Simulation summary

formula & space group & experiment & theory & shear modulus of elasticity [GPa] & Young's modulus [GPa] & Poisson's ratio & D$_{calc}$ [g/cc] & bulk modulus [GPa] & universal elastic anisotropy index \\
\hline
HLuOSe & P2$_{1}$/m, monoclinic & - & r2SCAN & 32.3 & 84.4 & 0.31 & 7.10 & 71.2 & 1.5 \\
Ga$_{8}$PtSc$_{2}$ & P4/mmm, tetragonal & - & r2SCAN & 37.1 & 98.3 & 0.32 & 7.42 & 92.6 & 0.53 \\
Ag$_{12}$GaSn$_{3}$ & P4/mmm, tetragonal & - & r2SCAN & 21.3 & 59.2 & 0.39 & 9.72 & 90.2 & 1.1 \\
BaMo$_{2}$O$_{8}$Rb$_{2}$ & R$\bar{3}$m, rhombohedral & - & r2SCAN & 15.5 & 40.9 & 0.32 & 4.41 & 37.2 & 0.26 \\
Al$_{3}$InTe$_{4}$ & P6$_{3}$mc, hexagonal & - & r2SCAN+rVV10 & 15.3 & 38.0 & 0.24 & 4.54 & 21.8 & 1.9 \\
F$_{6}$InV & R$\bar{3}$, rhombohedral & - & r2SCAN+U & 28.6 & 62.2 & 0.09 & 4.28 & 20.0 & 4.5 \\
CaIr$_{2}$NbTa & I$\bar{4}$m2, tetragonal & - & r2SCAN & 56.8 & 152 & 0.34 & 11.3 & 160 & 0.12 \\
GdCr2Al20 & Fd-3m & - & r2SCAN & 59.4 & 147 & 0.24 & 3.60 & 92.3 & 0.02 \\
NdCuSn & P63mc & - & r2SCAN & 47.1 & 117 & 0.24 & 7.78 & 73.7 & 0.73 \\
Ag$_{2}$In$_{2}$SeTe$_{3}$ & C2, monoclinic & - & r2SCAN+rVV10 & 13.4 & 36.6 & 0.37 & 5.90 & 46.4 & 1.0 \\
HfZrP2S2 & Imm2 & - & r2SCAN & 79.9 & 197 & 0.23 & 6.12 & 121 & 0.32 \\
As$_{4}$Y$_{3}$Zr & Cmmm, orthorhombic & - & r2SCAN & 63.3 & 155 & 0.22 & 5.84 & 92.2 & 0.59 \\
KLaP$_{4}$O$_{12}$ (potassium lanthanum tetraphosphate) & P2$_{1}$, monoclinic & - & r2SCAN & 32.1 & 77.3 & 0.21 & 3.22 & 42.8 & 0.42 \\
Al$_{3}$Au$_{2}$La & C2/m, monoclinic & - & r2SCAN & 50.2 & 130 & 0.29 & 8.48 & 103 & 0.20 \\
Li2TeO4 & P4122 & density 4.48 g/cm³ (tetragonal, distorted inverse spinel, measured density) & r2SCAN & 46.0 & 115 & 0.25 & 4.51 & 75.0 & 0.40 \\
LaN$_{2}$V & C2, monoclinic & - & r2SCAN & 60.4 & 158 & 0.31 & 6.01 & 135 & 0.16 \\
pyrochlore Lu$_{2}$Mn$_{2}$O$_{7}$ & - & - & r2SCAN+U & 126 & 317 & 0.26 & 8.04 & 216 & 0.00 \\
BaAg2Hg2O4 & P4/nbm & - & r2SCAN & 20.3 & 54.5 & 0.34 & 8.24 & 56.3 & 0.66 \\
PdSb$_{2}$ (palladium diantimonide) & Pnnm, orthorhombic & PdSb2 (pyrite, Pa-3): density 8.625 g/cm³ (298 K) & r2SCAN & 34.8 & 92.8 & 0.33 & 8.10 & 93.0 & 1.4 \\
CoIrV$_{2}$ & P4/mmm, tetragonal & - & r2SCAN & 88.6 & 237 & 0.34 & 11.5 & 239 & 1.2 \\
Sc6RuGa5 & Cmmm & - & r2SCAN & 48.9 & 125 & 0.28 & 5.49 & 96.0 & 2.0 \\
Ga$_{5}$Zn$_{7}$ & C2/m, monoclinic & - & r2SCAN & 18.0 & 49.7 & 0.38 & 7.03 & 68.5 & 2.1 \\
Cs$_{2}$F$_{2}$HgI$_{2}$ & I4/mmm, tetragonal & - & r2SCAN+rVV10 & 7.2 & 19.3 & 0.34 & 5.71 & 19.9 & 8.8 \\
Mo$_{3}$W & P4/mmm, tetragonal & - & r2SCAN & 135 & 349 & 0.30 & 12.5 & 285 & 0.18 \\
Ba$_{2}$C$_{5}$Ca$_{2}$Ni$_{3}$ & C2/m, monoclinic & - & r2SCAN & 24.3 & 65.5 & 0.35 & 4.55 & 70.3 & 3.0 \\
C$_{4}$H$_{4}$CdN$_{4}$O$_{6}$ & P2$_{1}$/c, monoclinic & - & r2SCAN+rVV10 & 5.8 & 16.1 & 0.39 & 2.56 & 23.1 & 5.1 \\
GeMnTm & P$\bar{6}$2m, hexagonal & - & r2SCAN & 55.1 & 136 & 0.24 & 8.60 & 85.4 & 0.54 \\
NbTe$_{4}$V & P2/m, monoclinic & - & r2SCAN+rVV10 & 19.0 & 47.4 & 0.25 & 6.62 & 29.0 & 1.9 \\
Hf$_{2}$Ni$_{2}$Zr$_{3}$ & C2/m, monoclinic & - & r2SCAN & 40.9 & 110 & 0.34 & 9.20 & 117 & 0.43 \\
Cs$_{2}$Pt$_{3}$S$_{4}$ & Fmmm, orthorhombic & - & r2SCAN+rVV10 & 13.0 & 34.5 & 0.32 & 6.90 & 26.5 & 1.4 \\
FeF$_{3}$ (iron trifluoride) & Pm$\bar{3}$m, cubic & FeF3 (R-3c): density 3.52 g/cm³ (293 K), bulk modulus 12 GPa (powder, high-pressure energy-dispersive X-ray diffraction) & r2SCAN+U & 52.4 & 136 & 0.30 & 3.27 & 115 & 3.2 \\
Al$_{8}$Mg$_{3}$Sr & P3m1, trigonal & - & r2SCAN & 29.1 & 75.3 & 0.29 & 2.64 & 60.9 & 0.10 \\